1. pyrargyrite Ag3SbS3 (#161), (0001) plane strained biaxially by -1.2%: HSE06@PBE calculated energy gap 0.94 eV [experiment: unstrained Ag3SbS3 (pyrargite, R3c): optical gap = 1.93 eV (single crystal, 300 K, absorption edge)]
2. SrCaNCl (R3m), +2.4% biaxial strain in the (0001) plane: HSE06@PBE calculated energy gap 3.22 eV
3. monoclinic ordered GeS0.25Se0.5Te0.25 (#6): HSE06@PBE calculated energy gap 0.83 eV
4. T′-La2PdO4 (#139): AM05 calculated energy gap 0.00 eV
5. hexagonal MgZn2O3 (#186), at 3 gigapascals: rSCAN calculated energy gap 1.94 eV [experiment: MgZn2O3 (alloy, P63mc): band gap = 3.99 eV (film, optical transmission)]
6. trigonal SiSe2 (#154): DFT (PBEsol) calculated energy gap 1.41 eV [experiment: SiSe2 (phase not stated): band gap = 2.4 eV]
7. Cr6PSb5 (R32): DFT (PBEsol) calculated energy gap 0.00 eV
8. tetragonal AlBN2 (#115), under biaxial strain of +2% in the (100) plane, other dimensions fixed: DFT (PBEsol) calculated energy gap 2.84 eV
9. paraelectric SbSI, +2.4% axial strain along [010] at fixed cross-section: HSE06@PBE calculated energy gap 2.26 eV [experiment: unstrained SbSI (paraelectric orthorhombic Pnma): band gap = 1.89 eV (single crystal, 300 K, optical absorption spectroscopy)]
10. tetragonal ordered Sr0.5Ca0.5Zr0.5Ti0.5O3 (#112), uniaxial strain ε = +2% along [001]: HSE06 hybrid DFT calculated energy gap 4.41 eV
11. wurtzite AlSb: HSE06 hybrid DFT calculated energy gap 1.50 eV [experiment: AlSb (zincblende, F-43m): band gap = 1.62 eV]
12. triclinic ordered In0.5Al0.5As0.75P0.25 (#1): HSEsol calculated energy gap 1.63 eV
13. triclinic Li2W2O7 (#2): HSE06@PBE calculated energy gap 5.33 eV [experiment: optical gap = 4.03 eV (powder, absorption onset in UV-Vis diffuse reflectance)]
14. monoclinic ordered PbS0.375Se0.625 (#6), (001) plane strained biaxially by -0.8%: DFT (PBEsol) calculated energy gap 0.18 eV
15. cubic K2SeBr6 (#225): HSE06@PBE calculated energy gap 2.43 eV
16. trigonal YScInN3 (#156): HSE06 hybrid DFT calculated energy gap 2.24 eV